{"compound": "CSi7", "space_group": "Pm", "method": "HSE06", "calculated band gap [eV]": 0.00}
{"compound": "NbRhGe (niobium rhodium germanide)", "space_group": "F-43m", "system": "+1% [110] uniaxial strain", "method": "LDA", "volume [Å³/atom]": 16.9}
{"compound": "SmRh3C", "space_group": "Pm-3m", "method": "r²SCAN", "remark": "doubtful: the cell isn't fully relaxed", "density of states within about 0.4 eV of the Fermi level [states/eV per atom]": 1.132, "spin polarisation near the Fermi level [%]": 72.30, "largest spin moment on one atom [μB]": 5.328}
{"compound": "Ti3O (titanium oxide)", "space_group": "R-3c", "method": "GFN1-xTB (tight binding)", "volume [Å³/atom]": 14.0, "measured": "Ti3O (P-31c): volume 13.72 Å³/atom (diffraction)"}
{"compound": "MgCuAl intermetallic", "space_group": "P-62m", "method": "HSE06", "lowest optical phonon at the zone centre (negative if imaginary) [cm⁻¹]": 108.1}
{"compound": "NaYOsH6 (sodium yttrium osmium hydride)", "space_group": "F-43m", "system": "P = 8 GPa", "method": "LDA", "remark": "without LO-TO splitting", "top optical phonon [cm-1]": 1996}
{"compound": "CsNbO3 (cesium niobium oxide)", "space_group": "P4mm", "method": "GGA-PBEsol", "volume [Å³/atom]": 17.6, "measured": "CsNbO3 (P21/c): volume 18.67 Å³/atom (diffraction)"}
{"compound": "BiTeF", "space_group": "P6_3mc", "system": "(0001) biaxial strain, ε = -1%", "method": "AM05", "remark": "without LO-TO splitting", "top optical phonon [cm-1]": 217}